We ran r2SCAN on Cs2Pb2Cl3Br3 [#115] (at 2 gigapascals) and found that its hole effective mass (harmonic mean over directions) is 0.155 m0. We ran PBEsol on GaLuO3 [#146] and found that its effective mass of electrons is 0.33 m0. We ran PBE on copper(II) tungstate [#2] (-1.5% isotropic strain within the (010) plane) and found that its unit-cell parameter a is 4.780 Å, its b is 4.987 Å, its lattice parameter c is 5.963 Å, its calculated density is 7.411 g/cm3, its ⟨d_NN⟩ is 1.865 Å and its minimum distance from Cu to its nearest neighbors is 1.947 Å. In experiments on CuWO4 (P-1), a = 4.71, b = 5.845, c = 4.888 Å (on the paper's own axes). In experiments on unstrained CuWO4 (P-1), the density is 7.5 g/cm³ (298 K). We ran MACE-MPA-0+D3(BJ) (machine-learned potential) on CdZnS2 [#160] and found that its mean atomic volume is 22.2 Å³/atom. When Li7NbAs4 [#15] is calculated with r2SCAN, the effective mass of electrons is 0.94 m0. When Li4GeSiTe6 [#8] is calculated with PET-OMat-S (machine-learned potential), the mean atomic volume is 30.8 Å³/atom. We ran SevenNet-l3i5+D3(BJ) (machine-learned potential) on Al2TaNbN4O2 [P1] and found that its mean atomic volume is 16.4 Å³/atom. When Ta3S2 [#39] (+3% isotropic strain within the (100) plane) is calculated with PBE, the mean atomic volume is 19.3 Å³/atom. As measured, unstrained Ta3S2 (Aem2) has a volume of 18.05 Å³/atom (diffraction). We ran PBE on GaBAsSb [#160] and found that its E_f is 0.06 eV atom⁻¹. We ran LDA on tetradymite-type Sb2SeTe2 (uniaxial strain ε = +1.5% along [11-20]) (remark: without LO-TO splitting) and found that its highest-frequency Γ mode without LO–TO splitting is 178 1/cm. When unstrained Sb2SeTe2 (rhombohedral tetradymite-type, R-3m) is measured, the highest zone-centre phonon is 168 cm⁻¹ (300 K, polarised micro-Raman). When tantalum dihydride [#225] is calculated with r2SCAN (remark: without LO-TO splitting), the highest-frequency Γ mode without LO–TO splitting is 1306 1/cm. We ran PBE on Cs4ZrSnI12 [#166] (+2.25% isotropic strain within the (11-20) plane) and found that its energy difference ΔE with respect to the unstrained lattice is 1.831 meV per atom and its average in-plane stress (σ_xx + σ_yy)/2 (tensile > 0) is 0.268 GPa. We ran WC on Pb3Sn [#12] (remark: doubtful) and found that its Fermi-surface average of v_F is 11.49 10⁵ m/s. We ran PBE on cotunnite (PbCl2) [Pnma] (+4.5% biaxial strain in the (001) plane) and found that its hole effective mass (harmonic mean over directions) is 2.664 m0. When FeNi2TeO6 [R3] (+2% biaxial strain in the (0001) plane) is calculated with PBE (remark: not the ground state), the out-of-plane strain normal to (0001) is -1.930 %. We ran LDA on a sheet of MnSiS3 and found that its net spin moment is 0.44 μB/atom. We ran PBEsol on VMoN2 [#194] and found that its mean atomic volume is 9.1 Å³/atom. We ran PET-OMat-S (machine-learned potential) on Co4GeSi3 [#146] and found that its mean atomic volume is 11.3 Å³/atom. We ran LDA on Co2NiSi6 [#164] (-2.4% isotropic strain within the (0001) plane) and found that its DOS within ~0.2 eV of E_F is 0.247 states/eV per atom. We ran rigid-ion Morse (force field) on Ba2ZrTiO6 [#225] and found that its bulk modulus B_0 is 170 GPa. We ran SevenNet-0+D3(BJ) (machine-learned potential) on titania [#154] and found that its E_f is -2.97 eV atom⁻¹. Experiment gives TiO2 (phase not stated) a formation enthalpy of -218 kcal/mol (291 K, crystalline). When KCoCrF6 [#15] is calculated with r2SCAN, the maximum local spin moment is 2.870 μ_B. When ScCu3Se3 [#148] is calculated with r2SCAN, the calculated E_g (direct) is 1.107 eV. When W3MoSe8 [Imm2] is calculated with PBE+D3(BJ), the mean atomic volume is 19.8 Å³/atom. We ran PBE+D3(BJ) on CdI2-type tin(IV) selenide (+3% [1-100]/[11-20] shear strain) and found that its lowest zone-center optical phonon frequency (negative if imaginary) is 122.1 1/cm. When Sc7InN8 [P2/m] (-2.4% uniaxial strain along [001]) is calculated with PBE, the mean atomic volume is 11.6 Å³/atom. We ran MACE-MPA-0 (machine-learned potential) on InGaBi2 [P-4m2] and found that its mean atomic volume is 29.7 Å³/atom. We ran HSE06@PBE on Na4RuIrO6 [#5] and found that its maximum local spin moment is 1.523 μ_B. When TiNiGe [#129] is calculated with TPSS, the DOS within ~0.2 eV of E_F is 0.495 states/eV per atom. When beta-NiZn [#221] is calculated with PBE, the mean atomic volume is 12.0 Å³/atom. Experimentally, NiZn (Pm-3m) has a volume of 12.30 Å³/atom (diffraction). When Na4Br3Cl [Pm-3m] is calculated with LDA, the hole effective mass (harmonic mean over directions) is 0.976 m0. When Hg3BN3 [#123] is calculated with r2SCAN (remark: without LO-TO splitting), the highest-frequency Γ mode without LO–TO splitting is 1644 1/cm.